| compound | space group | system | measured | theory | remark | result |
|---|---|---|---|---|---|---|
| rhombohedral scandium aluminate (ScAlO₃) | R3c | uniaxial strain ∥ [0001]: -2.4% | - | RPBE | - | E_strained − E_unstrained 3.941 meV per atom; longitudinal stress in uniaxial tension (+) or compression (−) -5.146 GPa |
| cubic palladium (Pd) | Fm3̄m | - | bulk modulus 195.4 GPa (0 K, low-temperature limit) | PBE | - | incompressibility 170 GPa |
| Sn2Si3C5 | R3m | - | - | PBEsol | - | volume 12.5 Å³/atom |
| trigonal KTlBr₂ | P3̄m1 | - | - | PBE | - | lattice parameter a 4.660 Å; c-axis lattice parameter 8.137 Å; density 4.377 g/cm3; average nearest-neighbor distance 3.361 Å |
| monoclinic yttrium niobate (YNbO₄) | P2/c | - | - | PBEsol | - | effective mass of electrons 1.79 m₀ |
| triclinic ordered Rb₀.₅K₀.₅CoO₂ | P1̄ | - | - | r2SCAN | - | maximum local spin moment 2.780 μB |
| hexagonal NbW₂MoSe₈ | P6̄m2 | - | - | GFN1-xTB (tight binding) | doubtful: it relaxed to a cell whose proportions differ from the given one's by over 8%; without LO-TO splitting | ω_max(Γ) 304 cm-1 |
| orthorhombic Co₂NiPtGe₂Si₂ | Pmm2 | - | - | r²SCAN+rVV10 | - | magnetic moment per atom 0.13 μB per atom |
| orthorhombic lead metastannate (PbSnO₃) | Amm2 | - | PbSnO3 (Fd-3m): volume 15.39 Å³/atom (diffraction) | LDA | - | volume 13.3 Å³/atom |
| hcp iron | P6₃/mmc | +1.5% biaxial strain parallel to (0001) | - | optB88-vdW | without LO-TO splitting | ω_max(Γ) 380 cm-1 |
| trigonal ordered Hg₀.₅Zn₀.₅Te | P3m1 | lattice parameters set to CdZnTe₂ values | - | SevenNet-l3i5 (machine-learned potential) | without LO-TO splitting | ω_max(Γ) 150 cm-1 |
| rhombohedral CuCoSeTe | R3m | - | - | PBE | doubtful: it includes the strain energy of another functional's geometry | enthalpy of formation 0.17 eV atom⁻¹ |
| trigonal CdMnTe₂ | P3m1 | under an applied pressure of 1.5 GPa | - | PBEsol | - | maximum local spin moment 4.236 μB |
| cubic dicalcium germanide | - | - | - | PET-OMat-S (machine-learned potential) | - | enthalpy of formation -0.60 eV atom⁻¹ |
| tetragonal Ca₄BiAs | I4mm | under an applied pressure of 1.5 GPa | - | PET-OMAD-S (machine-learned potential) | - | volume 28.1 Å³/atom |
| tetragonal Sr₃HfZr₂O₉ | P4/mmm | uniaxial strain ∥ [001]: +1% | - | PBEsol | - | effective mass of electrons 0.49 m₀ |
| trigonal ordered In₀.₅Ga₀.₅S₀.₅Se₀.₅ | P3m1 | - | - | optB88-vdW | doubtful: it includes the strain energy of another functional's geometry | enthalpy of formation -0.60 eV atom⁻¹ |
| orthorhombic ordered InCl₀.₅I₀.₅ | Amm2 | - | - | r²SCAN+rVV10 | - | m_h* (harmonic average over directions) 0.305 m₀ |
| orthorhombic AuAg | Pmmn | - | - | PW91+SOC | - | electronic density of states near the Fermi level (within about 0.2 eV) 0.297 states/eV per atom; mean Fermi speed 10.83 10⁵ m/s |
| GdOBr | P4/nmm | -3% biaxial strain in the (001) plane, other dimensions held | - | HSE06 | - | magnetic moment per atom 2.33 μB per atom |
| orthorhombic calcium fluoride | - | uniaxial strain ∥ [010]: -1% | - | r2SCAN | - | effective mass of electrons 0.76 m₀ |
| cubic MnFeCo₆ | Fm3̄m | - | - | PET-OMat-S (machine-learned potential) | without LO-TO splitting | ω_max(Γ) 282 cm-1 |
| monoclinic PdSe₂O₅ | C2/c | -3% biaxial strain parallel to (010) | - | rev-vdW-DF2 | - | E_strained − E_unstrained 5.134 meV per atom; average of the two in-plane principal stresses (tension taken as positive) -1.748 GPa |
| orthorhombic Ag₂CuAl | Pmm2 | - | - | PBEsol | - | incompressibility 127 GPa |
| HfZrO4 | P21 | -3.6% biaxial strain in the (001) plane | - | PBEsol | - | volume 11.1 Å³/atom |
| murdochite-type Ni₆MnO₈ | - | - | - | r2SCAN | - | maximum local spin moment 2.930 μB |
| SrPbTi2O6 | Fm-3m | +1% biaxial strain in the (001) plane | - | MACE-MPA-0 (machine-learned potential) | - | E_strained − E_unstrained 2.390 meV per atom; average of the two in-plane principal stresses (tension taken as positive) 3.024 GPa |
| VReS₄ | - | two-dimensional (2D) nanosheet, under an in-plane biaxial strain of -1% | - | HSE06 | - | ionization energy 6.12 eV |
| TiW | Cmmm | -0.8% biaxial strain in the (010) plane | - | PBE | - | electronic density of states near the Fermi level (within about 0.2 eV) 1.373 states/eV per atom; mean Fermi speed 4.041 10⁵ m/s; E_strained − E_unstrained 2.280 meV per atom; average of the two in-plane principal stresses (tension taken as positive) -2.415 GPa |
| MgCdGe2P4 | I-4 | -2.4% biaxial strain in the (001) plane | - | PBEsol | - | lattice strain Δd/d_0 of the (001) planes 2.980 % |
| pyrite-type magnesium fluoride | - | under an applied pressure of 5 GPa | MgF2 (P42/mnm) at ambient pressure: refractive index 1.38 (approximate), size of the birefringence 0.012 (single crystal, at 589.3 nm); MgF2 (rutile, P42/mnm) at ambient pressure: electronic permittivity 1.9 | PBEsol | - | lowest zone-center optical phonon frequency (negative if imaginary) 112.5 cm-1; average electronic part of the relative permittivity 2.108; long-wavelength refractive index n_∞ averaged over polarisation directions 1.452; double refraction (n_e − n_o) 0.000 |
| trigonal HfSiC₂ | P3m1 | - | - | LDA | - | m_h* (harmonic average over directions) 1.040 m₀ |